DFT results

formula & symmetry & case & theory & atomic volume [Å³/atom] & measured \\
\hline
Ga4Al2As5Sb & Pm & - & PET-MAD-S 1.6 (machine-learned potential) & 23.9 & - \\
Cr₂Te₃ & R3̄, No. 148 & uniaxially strained by +1.2% along [0001] & DFT (LDA) & 21.9 & unstrained Cr2Te3 (P-31c): volume 24.27 Å³/atom (diffraction) \\
WLi & Pmma, No. 51 & - & SevenNet-l3i5 (machine-learned potential) & 15.2 & - \\
GaAl₂Sb₂As & P3m1, No. 156 & - & PET-OMat-S (machine-learned potential) & 28.2 & - \\
beta-quartz SiO₂ & - & - & rigid-ion Morse (force field) & 13.8 & volume 13.23 Å³/atom (diffraction) \\
Ga₂B₂N₃P & Pmm2, No. 25 & under an applied pressure of 8 GPa & PBE+D3(BJ) & 10.2 & - \\
ordered K₀.₅Li₀.₅Te & P6₃/mmc, No. 194 & under an applied pressure of 2 GPa & PBE+D3(BJ) & 30.6 & - \\
Ni2Si & Pnma & +3% biaxial strain in the (001) plane & PET-MAD-S 1.6 (machine-learned potential) & 11.0 & unstrained Ni2Si (Pnma): volume 10.87 Å³/atom (diffraction) \\
ordered Ga₀.₅Sc₀.₅N & P4̄m2, No. 115 & - & DFT-PBEsol & 12.8 & - \\
Gd₂HfRh₅B₂ & P4/mbm, No. 127 & - & PBE+U & 15.4 & - \\
SnC7 & P-6m2 & - & PBE+D3(BJ) & 12.3 & - \\
In₃GaSe₂S₂ & P3m1, No. 156 & -3% (0001) biaxial strain & PBE+D3(BJ) & 25.5 & - \\
Zr₂Co₂In & P4/mbm, No. 127 & - & PET-OMat-S (machine-learned potential) & 17.1 & - \\
HfVTi2O8 & Cmm2 & -1% biaxial strain in the (100) plane & DFT-PBEsol & 10.6 & - \\
BaCaZr₂O₆ & P4/mmm, No. 123 & - & rigid-ion Morse (force field) & 14.4 & - \\
InGa₄AlAs₆ & P3m1, No. 156 & - & DFT-PBEsol & 23.6 & - \\